Simulation summary

Within GGA-PBE, Ni3Co2Si10 (space group Immm, orthorhombic) is found to have an a-axis lattice constant of 3.814 Å, a unit cell dimension b of 5.383 Å, a lattice constant c of 19.05 Å, a volumetric mass density of 4.881 g/cm³, a mean nearest-neighbor separation of 2.319 Å and a distance from nickel to the closest atom in its first coordination shell of 2.336 Å.

Within DFT-LDA, ordered Mg0.5Zn0.5O (space group P3m1, trigonal) (remark: doubtful) is found to have a softest optical mode frequency at q = 0 (negative if unstable) of 127.0 cm⁻¹.

Within GGA-PBEsol, SnGeSi (space group Imm2, orthorhombic) (+0.8% biaxial strain in the (100) plane) is found to have a density of states N(E) averaged over approximately EF ± 0.2 eV of 0.103 states/eV per atom, a strain energy of 1.132 meV per atom and a half-trace of the in-plane stress tensor (compression negative) of 0.968 GPa.

GeSi2N4 (space group Pm, monoclinic) (+3% shear strain between [010] and [100]) was studied in GFN1-xTB (tight binding), where its mh* (harmonic average over directions) equals 1.981 m₀, its strain energy equals 2.072 meV per atom and its tangential stress equals 1.873 GPa.

Within GGA-PBE, Pt2FeMn (space group I-4m2, tetragonal) (-1% uniaxial strain along [001]) is found to have a density of states N(E) averaged over approximately EF ± 0.2 eV of 0.707 states/eV per atom, a Fermi velocity averaged over the Fermi surface of 3.165 10⁵ m/s, a degree of spin polarisation around EF of 54.63 %, a max. atomic spin moment ms of 3.508 Bohr magnetons, a strain energy of 0.774 meV per atom and a uniaxial tensile stress (negative in compression) of -1.610 GPa.

ZrCuBaO4 (space group I4mm, tetragonal) (at 8 GPa) was studied in GGA-PBE (remark: doubtful), where its density of states N(E) averaged over approximately EF ± 0.2 eV equals 0.109 states/eV per atom.

Within DFT-LDA, Ga8Se7S (space group Pm) is found to have an average volume per atom of 23.3 A^3/atom.

Within GGA-PBE, L12 Pt3Zn (space group Pm-3m, cubic) is found to have an average volume per atom of 15.2 A^3/atom. When it is measured, the volume is 14.75 Å³/atom (diffraction).

ordered Ga0.5Al0.5As0.5Sb0.5 (space group R3m, rhombohedral) was studied in GGA-PBEsol (remark: without LO-TO splitting), where its highest-frequency Γ mode without LO–TO splitting equals 322 cm⁻¹.

ordered Sc0.5Al0.5N (space group P4/mmm, tetragonal) was studied in r²SCAN, where its effective mass of electrons equals 0.28 m₀.

Within DFT-LDA, antiperovskite AlSc3N is found to have a B0 of 125 GPa.

Sc4CdTe7 (space group P-3m1, trigonal) was studied in r²SCAN, where its effective mass of electrons equals 2.25 m₀.

Hg2MgN2 (space group P-3m1, trigonal) was studied in PBE+D3, where its density of states N(E) averaged over approximately EF ± 0.2 eV equals 0.476 states/eV per atom.

TiFeBiPbO6 (space group Imm2, orthorhombic) (+3% biaxial strain in the (001) plane, other dimensions held) was studied in GGA-PBEsol, where its theoretical band gap Eg equals 0.57 eV.

Li2SbNbO6 (space group P4/m, tetragonal) was studied in GGA-PBE (remark: doubtful), where its mh* (harmonic average over directions) equals 1.597 m₀.

Within PBE+U, CrNa3B2O6 (space group P2_1/c, monoclinic) is found to have a magnetic moment of 0.25 μ_B/atom.

MgSnO2 (space group Imma) (Imma order) was studied in GGA-PBE, where its a-axis lattice constant equals 5.555 Å, its unit cell dimension b equals 5.594 Å, its lattice constant c equals 9.295 Å, its volumetric mass density equals 4.024 g/cm³ and its mean nearest-neighbor separation equals 2.065 Å.

Within MACE-MPA-0+D3(BJ) (machine-learned potential), YKSi2O6 (space group I-42m, tetragonal) is found to have a c44 of 222.1 GPa, a Poisson's ratio νH in the Hill approximation of 0.214, a longitudinal acoustic velocity (polycrystalline average) of 9.457 km s⁻¹, a transverse elastic wave velocity in the polycrystal of 5.702 km s⁻¹ and an elastic-constant Debye temperature TD of 889.6 K.

Within GGA-PBE, Ni2Fe2SiP (space group Pmc2_1, orthorhombic) is found to have an a-axis lattice constant of 3.547 Å, a unit cell dimension b of 6.784 Å and a lattice constant c of 5.533 Å.

Within GGA-PBEsol, Al5Sn (space group C2/m, monoclinic) (remark: doubtful) is found to have a density of states N(E) averaged over approximately EF ± 0.2 eV of 0.405 states/eV per atom.

ordered Mo0.5W0.5O3 (space group P4mm, tetragonal) (-2.4% biaxial strain in the (001) plane) was studied in GGA-PBE, where its relative change in the (001) interplanar spacing equals 5.015 %.

Within GGA-PBE, ordered BaZr0.5Ti0.5O3 (space group P4/mmm, tetragonal) (-3% biaxial strain in the (110) plane) is found to have an a-axis lattice constant of 5.796 Å, a lattice constant c of 4.025 Å, a volumetric mass density of 6.267 g/cm³, a mean nearest-neighbor separation of 2.160 Å, a distance from barium to the closest atom in its first coordination shell of 2.835 Å and a longest Ba–neighbour distance in the first coordination sphere of 2.910 Å.

ordered Sn0.5Ge0.5 (space group P6_3mc, hexagonal) was studied in GFN1-xTB (tight binding), where its B0 equals 65 GPa.

Ga3In4P6As (space group R3m, rhombohedral) was studied in GGA-PBE, where its average volume per atom equals 24.9 A^3/atom.